DFT results

With PBEsol, we obtain for a thin (111)-oriented layer of Ag3Mg (about 9 Å thick, with Cd for the outermost Ag) a calculated band gap of 0.00 eV.
Measurements on bulk Si2Zr (Cmcm) find a band gap of 0 eV (metallic, no gap). Calculations on C49 Si2Zr(001) (3.7 Å film) with LDA yield a calculated band gap of 0.00 eV.
As measured, CdMnTe2 (alloy, F-43m) has a band gap of 2.1 eV (293 K, optical absorption edge). Calculations on CdMnTe2 (P312) with PBE (remark: not the ground state) yield a calculated band gap of 0.00 eV.
With PBE, we obtain for gamma-CuTi(110) (6.6 Å film) a calculated band gap of 0.00 eV.
In the lab, bulk PtS (P42/mmc) shows a band gap of 0.64 eV (thermal gap). With PBEsol, we obtain for the (101) surface of PtS (P42/mmc) (12.1 Å film) a calculated band gap of 0.44 eV.
Calculations on monoclinic SnCN2H5I2Br (Pm) with HSE06@PBE yield a calculated band gap of 0.92 eV.
When bulk CdCl2 (phase not stated) is measured, the band gap is 6.7 eV (35 K, approximate, onset of interband transition above exciton peak, reflectance). Calculations on an isolated sheet of tetragonal CdCl2 (P-4m2) (1 layer) with HSE06@PBE yield a calculated band gap of 5.01 eV.
With HSE03, we obtain for an isolated sheet of ordered Sn0.5Si0.5S0.5Se1.5 a calculated band gap of 0.65 eV.